[MACE-MPA-0 (machine-learned potential)] In4SiO8 (C2/m, no. 12): lowest optical phonon at the zone centre (negative if imaginary) = -286.2 cm⁻¹
[r2SCAN] Nb3Cr2 (P4/mmm): formation energy = 0.2 eV per atom
[optB88-vdW] Mg3Zr2Hf (I4/mmm, no. 139): density of states within about 0.4 eV of the Fermi level = 0.758 states/eV per atom
[SevenNet-0 (machine-learned potential)] AlNi4Y2Ge3 (P-4m2, no. 115), -1.5% uniaxial strain along [100]: energy relative to the unstrained cell = 0.817 meV/atom, uniaxial stress, positive in tension = -1.073 GPa
[PBEsol] Ca2SeF2 (P-3m1, no. 164) (remark: doubtful): hole mass (harmonic mean over directions) = 0.846 m_e
[PBEsol] Ge5Si7C4 (Pm, no. 6), at 15 GPa: density of states within about 0.4 eV of the Fermi level = 0.132 states/eV per atom
[PBEsol] Y2S3 (Fddd), -1% biaxial strain in the (001) plane: hole mass (harmonic mean over directions) = 0.688 m_e, energy relative to the unstrained cell = 1.915 meV/atom, mean in-plane stress, positive in tension = -1.072 GPa
[LDA] TiZrSe4 (C2/m, no. 12): formation energy = -1.1 eV per atom
[MACE-MPA-0 (machine-learned potential)] rock-salt NbC: bulk modulus = 335 GPa; vs experimental value: bulk modulus = 296 GPa
[r2SCAN] Al2Co3Mn (Cmmm, no. 65), at 8 GPa: density of states within about 0.2 eV of the Fermi level = 0.425 states/eV per atom, spin polarisation near the Fermi level = 50.81 %, largest spin moment on one atom = 2.873 μB
[LDA+SOC] Pd2PuSi2 (I4/mmm, no. 139): density of states within about 0.4 eV of the Fermi level = 1.403 states/eV per atom, largest spin moment on one atom = 4.431 μB, largest orbital moment on one atom, in size = 2.763 μB
[HSE06] MoMgO4 (C2/c, no. 15): calculated smallest direct gap = 4.152 eV; vs experimental value: MoMgO4 (C2/m): optical gap = 4.97 eV (the energy at which the edge's Urbach tails converge, from 100 to 500 K, by optical absorption, on a single crystal)